First-principles data

triclinic KAsO₃ in P1̄
functional: HSE06
calculated energy gap: 5.37 eV

MgAl2SiN4 in Pmn21
functional: HSE06
calculated energy gap: 5.68 eV

CsCl-type YbRu
functional: r²SCAN
calculated energy gap: 0.00 eV

KCu2NbS4 in Ama2
functional: r²SCAN
calculated energy gap: 1.95 eV

cubic BAs
functional: r²SCAN
calculated energy gap: 1.38 eV
expt.: band gap = 1.81 eV (cubic)

Sc3CuAl3Ge2 in P-62m
functional: r²SCAN
calculated energy gap: 0.00 eV

cubic Ga₄As₃P in P4̄3m
functional: G0W0 with spin-orbit coupling
calculated energy gap: 1.71 eV
expt.: Ga4As3P (alloy, F-43m): band gap = 1.72 eV (film, photoluminescence)

rhombohedral GaTe in R3m
functional: HSE06+D3
calculated energy gap: 0.63 eV
expt.: GaTe (monoclinic, C2/m): band gap = 1.7 eV

orthorhombic LiMgAlMo₃O₁₂ in Pna2₁
functional: HSE06
calculated energy gap: 5.47 eV

ZnAlAsS in R3m
functional: r2SCANh
calculated energy gap: 2.38 eV

rhombohedral Ag₆BiF₁₂ in R3̄
functional: HSE06
calculated energy gap: 0.17 eV

tetragonal CuCd₂GaTe₄ in I4̄2m
functional: HSE06
calculated energy gap: 1.32 eV